DFT results

PBE+D3 predicts that a (110)-oriented surface of ordered Mg₀.₅Zn₀.₅O [P4/mmm] (8.6 Å thick layer) (remark: doubtful: it includes the strain energy of another functional's geometry) has a specific surface energy of 1.12 J/m².
DFT (PBEsol) gives the (100) surface of LaCuOSe [P4/nmm] (6.0 Å film) an ionization potential (IP) of 3.35 eV.
DFT-LDA gives a neutral vacancy on the molybdenum sublattice (VMo) in a sheet of molybdenum(IV) telluride (supercell size: 36 atoms, chemical potential limit: Te-rich) a formation enthalpy of 3.37 eV.
PET-OMat-S (machine-learned potential) predicts that a substitutional nitrogen impurity at the carbon site (NC) in rock-salt carborundum (1/27 substitution) has a substitution energy of -1.99 eV.
DFT (PBE) gives rock-salt ZnO [Fm-3m] an atomic volume of 10.1 Å^3/atom. As measured, ZnO (P63mc) has a volume of 11.90 Å³/atom (293 K, diffraction).
PW91 predicts that the (100) surface of Ga2S3 [Imm2] (9.1 Å film) has an E_vac − E_CBM of 4.03 eV.
DFT (PBE) gives a neutral vacancy on the arsenic sublattice (VAs) in BAlAsSb [Pmm2] (32-atom cell, μi = μi(pure element)) (remark: doubtful: it includes the strain energy of another functional's geometry) a formation enthalpy of 0.39 eV.
DFT (PBE) predicts that a (001) film of TiGe2 (about 11 Å thick, with Mo for the outermost Ti) has a theoretical band gap of 0.00 eV.
DFT (PBEsol) gives Sc2Ge4InGaTe10 [P3m1] a theoretical band gap of 0.00 eV.
PET-OMat-S (machine-learned potential) gives ordered Sn₀.₁₂₅Ge₀.₂₅Si₀.₆₂₅ [Amm2] an atomic volume of 22.9 Å^3/atom.
DFT (PBEsol) predicts that a (101̄0)-oriented surface of ordered Sc₀.₅Ga₀.₅N [R3̄m] (4.5 Å thick layer) (remark: doubtful: the gap is so narrow that the bands may be crossed or inverted) has a theoretical band gap of 0.03 eV.
DFT (PBEsol) predicts that Y2Sc2AlGaN6 [C2] has an electron effective mass m* of 0.31 m0.
DFT (PBE) predicts that neutral oxygen at an interstitial site (Oᵢ) in ordered In₀.₂₅Ga₀.₂₅Al₀.₅N [Pm] (32-atom simulation cell) has a maximum atomic displacement in the host lattice of 0.637 angstrom.
PBE+D3(BJ) predicts that a substitutional gallium impurity at the silicon site (GaSi) in chromium silicon tritelluride [R3̄] (1/6 substitution) has a unit-cell parameter a of 6.786 angstrom, a c-axis length of 19.25 angstrom, an average distance from the dopant site to its 4 nearest neighbors of 2.554 angstrom and a relative change in volume per atom of -1.628 %.
DFT-LDA predicts that the (11-20) surface of AuCuSnBi [P3m1] (4.4 Å film) (remark: doubtful: it includes the strain energy of another functional's geometry) has a specific surface energy of 0.83 J/m².
vdW-DF-cx gives a (001)-oriented surface of pyrite iridium ditelluride (9.8 Å thick layer) a vacuum work function of 4.60 eV. Measurements on IrTe2 (P-3m1) find a work function of 5.3 eV (single crystal, (001) face, 298 K, photoemission secondary-electron edge).
DFT (PBE) gives the (100) surface of HfNiSi2 [Pmn21] (3.8 Å film) a theoretical band gap of 0.00 eV.
PET-OMAD-S+D3(BJ) (machine-learned potential) predicts that a nanosheet of ordered W₀.₅Mo₀.₅STe [Cm] (2 monolayers) has a cleaving energy of 0.87 J/m².
DFT (PBEsol) predicts that a neutral molybdenum-on-tungsten antisite (MoW) in a sheet of WMo₂S₆ (36-atom cell, μi = μi(pure element)) has a formation enthalpy of -0.17 eV.
r2SCAN meta-GGA predicts that a neutral Ti-on-Zr antisite (site 2 of 2) in HfZr2TiSi4 [Pm] (32-atom cell) has an average outward displacement of the defect's nearest neighbors of -0.049 angstrom and a maximum atomic displacement in the host lattice of 0.068 angstrom.
DFT (PBE) gives Si substituting for C in ScTaC2 [R-3m] (1 in 14) a unit-cell parameter a of 3.241 angstrom, a c-axis length of 16.10 angstrom, an average distance from the dopant site to its 6 nearest neighbors of 2.460 angstrom and a relative change in volume per atom of 3.638 %.
MACE-MPA-0+D3(BJ) (machine-learned potential) gives a sheet of Ge5SiP6 [Cm] (1 layer) an E_form of 0.09 eV atom⁻¹.
DFT (PBE) predicts that a (112̄0)-oriented surface of NiCuAl₃ [P3m1] (8.1 Å thick layer) (remark: doubtful: it includes the strain energy of another functional's geometry) has a specific surface energy of 1.34 J/m².
HSE06@PBE predicts that the (010) surface of β-TaNO [P21/c] (7.5 Å film) has an E_vac − E_CBM of 2.24 eV.
PET-OMat-S+D3(BJ) (machine-learned potential) gives ordered Al₀.₂₅In₀.₅Ga₀.₂₅As₀.₅P₀.₅ [Cmm2] an E_form of -0.28 eV atom⁻¹.
PBE+D3 gives a (112̄0)-oriented surface of wurtzite cadmium(II) telluride (11.7 Å thick layer) a theoretical band gap of 1.54 eV. In the lab, CdTe (wurtzite, P63mc) shows a band gap of 1.53 eV (nanostructure, micro-photoluminescence).
DFT (PBE) predicts that a (001)-oriented surface of MnFe₂Ni₃ [P2/m] (18.2 Å thick layer) has a net spin moment of 1.64 Bohr magnetons per atom.
PET-OMat-S (machine-learned potential) gives ordered Ta₁.₅Nb₀.₅VN₃ [P6̄] an E_form of -1.05 eV atom⁻¹.
r2SCAN meta-GGA predicts that a (112̄0)-oriented surface of MgCdZnO₃ [P3m1] (4.7 Å thick layer) (remark: doubtful: it includes the strain energy of another functional's geometry) has a specific surface energy of 1.52 J/m².
r²SCAN+SOC gives a substitutional copper impurity at the palladium site (CuPd) in LaPd₂As₂ [I4/mmm] (1/10 substitution) a DOS near EF (about ±0.4 eV) of 0.316 states/eV per atom.
HSE06 hybrid DFT predicts that β-tritin tetranitride [P6₃/m] has a theoretical smallest valence-to-conduction band gap at the same k-point of 1.400 eV. As measured, Sn3N4 (γ, spinel, Fd-3m) has a band gap of 1.55 eV.
DFT (PBE) predicts that a (001)-oriented surface of orthorhombic platinum monosilicide (14.9 Å thick layer) has a vacuum work function of 4.74 eV. When PtSi (Pnma) is measured, the work function is 5.4 eV (300 K).